With WC, we obtain for orthorhombic MnNi4Pt (space group Cmmm, No. 65) (+1.5% uniaxial strain along [100]) a net moment of 1.02 μB/atom.
Experiment gives unstrained CoMn2Sn (F-43m) a saturation moment per atom of 0.745 μB (polycrystal, 5 K, SQUID). Calculations on cubic CoMn2Sn (space group F-43m, No. 216) (-1% biaxial strain in the (111) plane) with MS-PBEl (remark: doubtful: the run may have ended in a false, metastable or unconverged electronic or spin state) yield a net moment of 2.19 μB/atom.
Calculations on tetragonal CaMnO6SeSr (space group I-4, No. 82) with DFT-r2SCAN (remark: not the ground state) yield a net moment of 0.30 μB/atom.
With PBEsol+SOC, we obtain for Cu2CrGaO4 (space group C2/m) a net moment of 0.00 μB/atom.
Calculations on hexagonal GaMn6Sn4Zn (space group P6/mmm, No. 191) with BLYP+SOC yield a net moment of 1.12 μB/atom.
With DFT-r2SCAN, we obtain for tetragonal In3LaTi2 (space group P4/mmm, No. 123) a net moment of 0.31 μB/atom.
Experimentally, unstrained Co2FeSi (full Heusler, Fm-3m) has a saturation moment per atom of 1.48 μB. Calculations on Heusler Co2FeSi (+1.5% biaxial strain in the (001) plane) with DFT-HSE06 yield a net moment of 1.50 μB/atom.
Calculations on V3SnO8 (space group Immm) with HSEsol yield a net moment of 0.25 μB/atom.
With HISS, we obtain for Ag2CdVTe4 (space group I-42m) (-1.5% uniaxial strain along [001]) (remark: doubtful: it relaxed to a cell whose proportions differ from the given one's by over 8%) a net moment of 0.13 μB/atom.
Calculations on tetragonal ordered RuNiGe0.5Si0.5 (space group P4mm, No. 99) with DFT-PBEsol yield a net moment of 0.23 μB/atom.
Calculations on cubic MnO6Sr2Zr (space group Fm-3m, No. 225) with DFT-HSE06 (remark: not the ground state) yield a net moment of 0.30 μB/atom.
Calculations on BaCrNiAs2 (space group I-4m2) (at 8 GPa) with DFT-PBEsol yield a net moment of 0.36 μB/atom.
With TPSS, we obtain for cubic AlCoIrTi (space group F-43m, No. 216) a net moment of 0.25 μB/atom.
With HISS, we obtain for GdCoSi3 (space group Fmm2) a net moment of 1.40 μB/atom.
With optPBE-vdW, we obtain for cubic AgCo4Nb (space group F-43m, No. 216) (on the lattice of NbAgCu4) a net moment of 0.71 μB/atom.
With DFT-r2SCAN, we obtain for CuAgMnSiTe4 (space group I-4) (on the lattice of CuAgHgSiTe4) a net moment of 0.62 μB/atom.
Calculations on tetragonal CaFe2S4 (space group I4/m, No. 87) with MS-PBEl yield a net moment of 0.00 μB/atom.
With r2SCAN+rVV10, we obtain for monoclinic Ag2Ni5Pd3 (space group C2, No. 5) a net moment of 0.47 μB/atom.
Calculations on B2 CoTi (space group Pm-3m, No. 221) with DFT (LDA) yield a net moment of 0.00 μB/atom.
With TPSS, we obtain for tetragonal Au4MnSc (space group P4/mmm, No. 123) a net moment of 0.65 μB/atom.
Calculations on monoclinic C2FeN2S2 (space group C2/m, No. 12) (+1.5% uniaxial strain along [100], other dimensions held) with r2SCAN+rVV10 (remark: not the ground state) yield a net moment of 0.57 μB/atom.
Calculations on tetragonal FeNiRh (space group I4mm, No. 107) with LDA (VWN) yield a net moment of 1.00 μB/atom.
Calculations on orthorhombic F6FeNO2 (space group Cmmm, No. 65) (at 6 GPa) with MS1 yield a net moment of 0.30 μB/atom.
With DFT-HSE06, we obtain for rhombohedral Ga3InSb5Ti (space group R3m, No. 160) (on the lattice of InGa3AlSb5) a net moment of 0.10 μB/atom.
With DFT (LDA), we obtain for SrCuBr4 (space group I4/mcm) a net moment of 0.00 μB/atom.
With HISS, we obtain for Y2MnCo2 (space group Immm) (remark: doubtful: it relaxed to a cell whose proportions differ from the given one's by over 8%) a net moment of 1.41 μB/atom.
Calculations on Gd2BiO2 (space group I4/mmm) (+0.5% uniaxial strain along [001]) with DFT-PBEsol yield a net moment of 2.79 μB/atom.
With AM05, we obtain for antiperovskite CuMn3N (remark: not the ground state) a net moment of 1.84 μB/atom.
Calculations on hexagonal CuGaMn (space group P63/mmc, No. 194) with vdW-DF yield a net moment of 0.95 μB/atom.
With DFT-HSE06, we obtain for orthorhombic CrCuO2 (space group Cmcm, No. 63) (at 3 GPa) a net moment of 0.00 μB/atom.
With DFT (LDA), we obtain for ZnMnSn (space group P4/nmm) (on the lattice of MgMnSn) a net moment of 1.07 μB/atom.
With WC, we obtain for cubic F6FeLa (space group Fm-3m, No. 225) a net moment of 0.62 μB/atom.